DFT results

Compound & Symmetry & System & Functional & Remark & Result & experiment \\
\hline
Pb$_2$HfZrO$_6$ & I4mm & - & DFT (PBEsol) & - & volume 14.2 Å³ per atom & - \\
HfZr$_3$Nb$_2$N$_6$ & P3m1 & biaxially strained by +1% in the (0001) plane & DFT (r2SCAN) & - & volume 11.7 Å³ per atom & - \\
InGa7P8 & P3m1 & +3% biaxial strain in the (0001) plane, other dimensions held & PET-OMat-S (machine-learned potential) & - & energy relative to the unstrained cell 20.48 meV/atom; mean in-plane stress, positive in tension 4.716 GPa & - \\
Sc$_2$GaAlS$_6$ & R3 & - & DFT (PBEsol) & - & static permittivity 24.3 & - \\
ZrAl$_2$Sn & Pmm2 & - & DFT (PBE) & - & elastic Debye temperature 348.3 K & - \\
In$_2$CTe & R$\bar{3}$m & pressure: 1.5 GPa & DFT (PBE) & - & density of states within about 0.2 eV of the Fermi level 0.334 states/eV per atom; mean Fermi velocity 8.018 10⁵ m/s & - \\
Na3Cr4Co5O16 & P1 & - & PBE+U & - & volume 10.8 Å³ per atom & - \\
YInO$_3$ (yttrium indium oxide) & R32 & - & vdW-DF-cx & - & volume 13.9 Å³ per atom & YInO3 (P63cm): volume = 13.86 Å³/atom (diffraction) \\
BiI (bismuth monoiodide) & Pm$\bar{3}$m & - & PBE+D3(BJ) & doubtful & density of states within about 0.2 eV of the Fermi level 0.781 states/eV per atom & - \\
Ta2Nb3C5 & Immm & - & DFT (PBEsol) & - & volume 11.0 Å³ per atom & - \\
LiAuSb & P4/nmm & - & DFT (r2SCAN) & - & density of states within about 0.2 eV of the Fermi level 0.473 states/eV per atom & - \\
LiBiO$_3$ (lithium bismuthate) & R$\bar{3}$c & pressure: 2.5 GPa & SevenNet-l3i5 (machine-learned potential) & - & volume 12.3 Å³ per atom & - \\